Simulation summary

formula & space group & system & measured & functional & calculated direct gap Eg,dir [eV] \\
\hline
alpha-germanium & - & - & - & LDA & 0.310 \\
HgCdS2 & No. 156 & (11-20) slab, 6.2 Å film & - & PW91 & 1.730 \\
AlGa2PAs2 & No. 119 & (100) slab, 4.0 Å film & - & PBE & 1.742 \\
Ti4N4Cl3Br & No. 42 & atomically thin sheet, 2 layers & - & PBE0 & 2.132 \\
Ga4P2AsSb & No. 160 & (11-20) slab, 4.0 Å film & - & r²SCAN & 2.006 \\
CuPt-ordered GaAlAs2 & - & (11-20) slab, 6.1 Å film & - & HSE06@PBE & 1.114 \\
zinc blende ZnSe & - & - & band gap 2.82 eV (zincblende, direct) & PBE0@PBE & 3.105 \\
Cd2SeTe & No. 160 & (11-20) slab, 4.5 Å film & - & PBEsol & 1.908 \\
GeSiO4 & Cmmm & (010) surface, 9.2 Å film & - & HSE06@PBE & 3.788 \\
MoWS2Se2 & No. 8 & atomically thin sheet, 1 layer & MoWS2Se2 (alloy, P63/mmc): optical gap 1.74 eV (nanostructure, UV-Vis absorbance) & LDA & 1.582 \\
TiGe2O6 & No. 5 & (001) slab, 17.3 Å film & - & HSE06 & 5.565 \\
TiO2(B) & C2/m & - & TiO2 (anatase, I41/amd): smallest direct gap 3.5 eV & revPBE & 2.860 \\